Computed values

- Ge$_{2}$Sc$_{2}$Te$_{5}$ in P$\bar{3}$m1: rev-vdW-DF2 frequency of the lowest Γ-point optical mode (negative values denote imaginary frequencies) -34.12 1/cm
- InGa3N3As in P3m1: PET-OMAD-S (machine-learned potential) frequency of the lowest Γ-point optical mode (negative values denote imaginary frequencies) 60.65 1/cm
- Ti$_{2}$Si$_{3}$C$_{5}$ in P3m1, +0.5% [0001] uniaxial strain: PBEsol frequency of the lowest Γ-point optical mode (negative values denote imaginary frequencies) 84.76 1/cm
- CsCr$_{2}$P$_{2}$ in I4/mmm: PET-OMat-S (machine-learned potential) frequency of the lowest Γ-point optical mode (negative values denote imaginary frequencies) 56.41 1/cm
- magnesium titanate in C2/c: PBE frequency of the lowest Γ-point optical mode (negative values denote imaginary frequencies) 75.57 1/cm
- CeYCo6B4 in P6/mmm: PBEsol frequency of the lowest Γ-point optical mode (negative values denote imaginary frequencies) 80.44 1/cm
- CdHgSe2 in P3m1, +2.4% uniaxial strain along [1-100]: Stillinger-Weber (force field) frequency of the lowest Γ-point optical mode (negative values denote imaginary frequencies) 58.12 1/cm
- GaAl5N6 in P31m, +1% biaxial strain in the (11-20) plane: PBE frequency of the lowest Γ-point optical mode (negative values denote imaginary frequencies) 200.1 1/cm, ε$_{∞}$ (isotropic average) 4.780, direction-averaged n(0) 2.186
- NaLaSn$_{2}$O$_{6}$ in C2/m: MACE-MPA-0 (machine-learned potential) frequency of the lowest Γ-point optical mode (negative values denote imaginary frequencies) 40.67 1/cm
- Al$_{3}$Co in Pm$\bar{3}$m: PBE frequency of the lowest Γ-point optical mode (negative values denote imaginary frequencies) 142.1 1/cm
- InAuSb$_{2}$ in P$\bar{4}$m2: PBE frequency of the lowest Γ-point optical mode (negative values denote imaginary frequencies) 32.47 1/cm
- GeSiS$_{2}$Se$_{2}$ in C2, -0.5% [001] uniaxial strain: LDA frequency of the lowest Γ-point optical mode (negative values denote imaginary frequencies) 57.15 1/cm, ε$_{∞}$ (isotropic average) 7.236, direction-averaged n(0) 2.690
- Ga$_{4}$Sb$_{3}$Bi in P$\bar{4}$m2: PBE frequency of the lowest Γ-point optical mode (negative values denote imaginary frequencies) 34.28 1/cm
- Cd$_{3}$Mg$_{2}$Se$_{4}$Te in Cm: PET-OMat-S (machine-learned potential) frequency of the lowest Γ-point optical mode (negative values denote imaginary frequencies) 39.22 1/cm
- Ba2SrPBi in P4/mmm: LDA frequency of the lowest Γ-point optical mode (negative values denote imaginary frequencies) 39.10 1/cm
- hafnium disulfide, two-dimensional (2D) nanosheet, in the unit cell of PtS$_{2}$: PBEsol frequency of the lowest Γ-point optical mode (negative values denote imaginary frequencies) 154.5 1/cm
- SnSiSSe$_{3}$, two-dimensional (2D) nanosheet, in the unit cell of SnGeSSe$_{3}$: PET-OMat-S+D3(BJ) (machine-learned potential) frequency of the lowest Γ-point optical mode (negative values denote imaginary frequencies) 84.07 1/cm
- ordered Ta$_{0.4}$Nb$_{0.6}$C in R$\bar{3}$m: PET-MAD-S 1.6 (machine-learned potential) frequency of the lowest Γ-point optical mode (negative values denote imaginary frequencies) 75.78 1/cm
- LiCl in P63mc: PBE frequency of the lowest Γ-point optical mode (negative values denote imaginary frequencies) 74.97 1/cm, ε$_{∞}$ (isotropic average) 2.457, direction-averaged n(0) 1.568, n$_{e}$ − n$_{o}$ 0.010; vs measured: LiCl (Fm-3m): electronic permittivity = 2.75 (optical), refractive index = 1.662 (at 589.3 nm, immersion method)
- LiLaBr4 in R-3m: vdW-DF-C09 frequency of the lowest Γ-point optical mode (negative values denote imaginary frequencies) -50.54 1/cm
- Heusler NbRu$_{2}$Al: PET-MAD-S 1.6 (machine-learned potential) frequency of the lowest Γ-point optical mode (negative values denote imaginary frequencies) 194.9 1/cm
- PbTiO2Se in P4/mmm, on the lattice of PbTiO2S: PBE frequency of the lowest Γ-point optical mode (negative values denote imaginary frequencies) -299.8 1/cm
- Sn$_{3}$CO$_{8}$ in C2: MACE-MPA-0 (machine-learned potential) frequency of the lowest Γ-point optical mode (negative values denote imaginary frequencies) 65.12 1/cm
- Cu3Au-type Pt$_{3}$Mn: PBEsol frequency of the lowest Γ-point optical mode (negative values denote imaginary frequencies) 125.0 1/cm